DFT results

Task: estimate the r²SCAN result for P1 S3 Y4 (space group Cmmm, orthorhombic).
Answer: states at the Fermi level 0.40 per eV per atom

Q: What does r²SCAN give for Ca3 Cu2 Ga4 (space group C2/m, monoclinic)?
A: The permittivity at 633 nm (ε1) is -12 and the permittivity at 633 nm (ε2) is 20.

Q: What does HSE give for LaGaO3 (space group Pm-3m)?
A: The calculated least direct gap is 4.99 eV and the calculated band gap with spin-orbit coupling is 4.72 eV.
As measured, LaGaO3 (Pnma) has a band gap of 4.4 eV. As measured, LaGaO3 (orthorhombic perovskite, Pnma) has a band gap of 4.4 eV.

Task: estimate the r²SCAN result for Fe2 Ni1 Rh1 (space group Cmmm, orthorhombic).
Answer: states at the Fermi level 0.75 per eV per atom

Q: What does r²SCAN give for Li1 N1 (space group Immm, orthorhombic)?
A: The states at the Fermi level per eV per atom of its element (N 2p) is 0.32.

Task: estimate the r2SCAN+rVV10 result for Br1 Cd1 Cl2 Tl1 (space group Cmcm, orthorhombic).
Answer: volume 29.2 Å³/atom

Q: What does r²SCAN give for Sc2Ti2C3 (space group C2/m)?
A: The reflectance (450 nm) is 37 %, the reflectance (550 nm) is 39 %, the reflectance (633 nm) is 41 % and the reflectance (650 nm) is 42 %.

Task: estimate the r²SCAN result for K3CaHAs2O8 (space group C2/m).
Answer: mean Bader charge (K) 0.87 e, mean Bader charge (Ca) 1.65 e, mean Bader charge (H) 0.63 e, mean Bader charge (As) 2.80 e and mean Bader charge (O) -1.31 e

Q: What does r²SCAN give for Al3 C3 Y2 Zr4 (space group C2/c, monoclinic)?
A: The mean Bader charge (Y) is 1.69 e, the mean Bader charge (Zr) is 1.55 e, the mean Bader charge (Al) is -1.05 e and the mean Bader charge (C) is -2.15 e.

Q: What does r²SCAN give for Al3 Ti5 Zn1 (space group P6₃/mcm, hexagonal)?
A: The plasma frequency is 2.06 eV, the rms Fermi velocity is 2.13 ×10⁵ m/s, the resistivity times mean free path is 26.8 ×10⁻¹⁶ Ω m², the lowest plasma frequency is 1.54 eV, the highest plasma frequency is 2.83 eV and the resistivity times mean free path along best axis is 15.4 ×10⁻¹⁶ Ω m².

Task: estimate the r²SCAN result for Y3C2Sb (space group P63/mmc).
Answer: wavelength (dip in reflectance) 410 nm and reflectance (dip in reflectance) 30 %

Q: What does r²SCAN give for Fe2 Pd7 Pt2 (space group P1̄, triclinic)?
A: The electrons per atom (filled shells, Fe 3d) is 6.3, the band centre from the Fermi level (filled shells, Fe 3d) is -3.94 eV, the electrons per atom (filled shells, Pd 4d) is 9.3, the band centre from the Fermi level (filled shells, Pd 4d) is -2.82 eV, the electrons per atom (filled shells, Pt 5d) is 9.0 and the band centre from the Fermi level (filled shells, Pt 5d) is -3.24 eV.

Q: What does r2SCAN+rVV10 give for Cs3 Sb1 Se3 (space group P2₁3, cubic)?
A: The shear modulus is 5.7 GPa, the Young's modulus is 14.9 GPa, the Poisson ratio is 0.31, the density is 4.29 g/cm³, the hydrostatic bulk modulus is 12.7 GPa and the universal anisotropy index is 0.05.

Task: estimate the r2SCAN+U shifted to the HSE06 gap result for Br8 Li5 Mn1 (space group Cmmm, orthorhombic).
Answer: calculated onset above band gap 0.44 eV, onset of direct absorption at 10 per μm 1.82 eV, direct absorption at 589 nm 13 per μm and efficiency of an ideal solar cell 0.5 μm thick by direct absorption 23.4 %

Q: What does r²SCAN give for Co1 Cr3 Hf2 (space group C2/m, monoclinic)?
A: The elastic constant (C44) is 94.8 GPa, the elastic constant (C55) is 62.3 GPa, the elastic constant (C66) is 51.1 GPa, the elastic constant (C15) is -11.5 GPa, the elastic constant (C25) is 8.2 GPa and the elastic constant (C35) is 3.7 GPa.

Task: estimate the r²SCAN result for Ag4 P2 S7 (space group C2/c, monoclinic).
Answer: bulk modulus 34 GPa